revPBE run on Sr2HfRuO6 (I4/m), +2.4% uniaxial strain along [110] finished: N(E) within ~0.2 eV of E_F = 0.283 states/eV per atom, spin polarization P close to the Fermi level = -98.52 %, largest local magnetic moment (spin contribution) = 1.348 Bohr magnetons
WC run on Sn2Ge5Te7 (C2/m, monoclinic) finished: volume per atom = 28 A^3/atom
rSCAN run on WZ GaAs finished: volume per atom = 23 A^3/atom; vs lab value: GaAs (F-43m): volume = 22.59 Å³/atom (diffraction)
GFN1-xTB (tight binding) run on ordered Sn0.1Si0.4Ge0.5 (I-4m2, tetragonal), under biaxial strain of +3% in the (001) plane, other dimensions fixed finished: E_strained − E_unstrained = 19.94 meV per atom, avg. in-plane stress (+ = tension) = 4.052 GPa
DFT (PBEsol) run on Sc3InN4 (I4/mmm), +1% biaxial strain in the (001) plane finished: volume per atom = 12 A^3/atom
DFT (PBE) run on Cu2GeO2 (C2/c) finished: ΔH_f = -0.7 eV/atom
DFT (PBEsol) run on Ta3Nb3V2N8 (P3m1, trigonal), under uniaxial strain of -2% in the [11-20] direction finished: N(E) within ~0.4 eV of E_F = 0.126 states/eV per atom, E_strained − E_unstrained = 7.397 meV per atom, σ_uniaxial (tensile > 0) = -11.85 GPa
DFT (LDA) run on TiOHCl (Pmm2, orthorhombic) (remark: doubtful: it includes the strain energy of another functional's geometry) finished: ΔH_f = -1.5 eV/atom